DFT results

[r2SCAN-L] L12 TiPd3, -1% equibiaxial strain in (001): volume per atom = 15 Å3/atom [experiment: unstrained TiPd3 (Pm-3m): volume = 13.94 Å³/atom (diffraction)]
[r2SCAN] Pd7PtB4 in Cm: computed band gap = 0.0 eV
[HSE06] Zr2N in P-31m: DOS within ~0.2 eV of EF = 0.594 states/eV per atom
[r2SCAN] Ag2S in Cmcm: computed minimum direct energy gap = 1.604 eV [experiment: Ag2S (α, P21/c): band gap = 0.9 eV (bulk, approximate value)]
[r2SCAN+rVV10] Ti2Sn3S4Se6 in P3m1 (remark: doubtful: the gap is so narrow that the bands may be crossed or inverted): computed minimum direct energy gap = 0.078 eV
[Stillinger-Weber (force field)] cinnabar-type CdTe in P3121, +1% uniaxial strain along [1-100], other dimensions held: lowest zone-center optical phonon frequency (negative if imaginary) = 18.67 cm-1
[r2SCAN] chalcopyrite ZnSiAs2: lowest zone-center optical phonon frequency (negative if imaginary) = 81.22 cm-1, average ε∞ = 10.99, mean long-wavelength refractive index = 3.315 [experiment: electronic permittivity = 10.308 (in the basal plane), refractive index = 3.1 (experimental value quoted from a compilation)]
[r2SCAN] Nb4GeSn3 in P-43m: formation energy = 1.2 eV per atom
[r2SCAN] GaAl6Sb4As3 in R3m: mass per unit volume = 4.226 g/cc, mean NN distance = 2.542 angstrom, a = 4.214 angstrom, unit-cell edge length c = 72.32 angstrom, avg. NN distance at the Sb site (4 neighbors) = 2.627 angstrom
[PBEsol] RhPt4Al5 in P4/m: compression modulus = 194 GPa
[HSE06] KSrSb in P63/mmc: computed minimum direct energy gap = 1.054 eV
[TM] ScTi2Zn6 in P6/mmm: formation energy = -0.2 eV per atom